Simulation summary

formula & symmetry & case & theory & remark & result & expt. \\
\hline
antifluorite Li2Se & #225 & - & DFT-PBEsol & - & static relative permittivity 8 & - \\
Al3B5As8 & Pm & - & DFT-PBE & - & theoretical band gap 0.0 eV & - \\
ScBiO3 & #161 & on the lattice of BiFeO3 & DFT-PBEsol & - & theoretical band gap 2.9 eV & - \\
Ni3CoFe8 & #164 & - & SevenNet-0 (machine-learned potential) & - & lowest Γ-point phonon frequency excluding acoustic modes (imaginary reported as negative) 33.47 1/cm & - \\
WS3 & #191 & - & DFT-PBE & - & density of states N(E) averaged over approximately E_F ± 0.4 eV 0.558 states/eV per atom; G_H 39.36 GPa; VRH Young's modulus 99.99 GPa; elastic modulus C11 151.7 GPa; elastic modulus C12 36.00 GPa; elastic modulus C13 19.33 GPa & - \\
VTaO5 & #11 & -2% uniaxial strain along [100] & PET-OMat-S (machine-learned potential) & - & atomic volume 13 Å³ per atom & unstrained VTaO5 (Pnma): volume = 16.19 Å³/atom (diffraction) \\
LiNaB2O4 & #5 & - & MACE-MPA-0 (machine-learned potential) & - & G_H 83.81 GPa; VRH Young's modulus 211.9 GPa; max. Γ phonon freq. (computed cell) 1031 1/cm; ΔE relative to the I-4 ordered structure (100% unlike pairs) -0.310 meV per atom & - \\
ordered Ge0.75Si0.25 & #115 & - & GFN1-xTB (tight binding) & - & atomic volume 24 Å³ per atom & - \\
AlGaY6N8 & #12 & - & DFT-PBEsol & doubtful & electron band mass 0.26 mₑ & - \\
W3Ta4ZrC8 & #160 & -1.6% biaxial strain in the (0001) plane & DFT-PBEsol & - & ε_⊥ (normal to the (0001) plane) 1.472 % & - \\
Sn2Si3C5 & Cm & - & DFT-PBE & - & cell length a 10.88 Å; lattice parameter b 3.284 Å; unit-cell edge length c 8.099 Å; crystal density 5.019 g/cm3; mean nearest-neighbour distance 1.953 Å; β angle of the conventional unit cell 119.2 ° & - \\
CTiO4 & #216 & - & DFT-PBE & - & lowest Γ-point phonon frequency excluding acoustic modes (imaginary reported as negative) -84.92 1/cm & - \\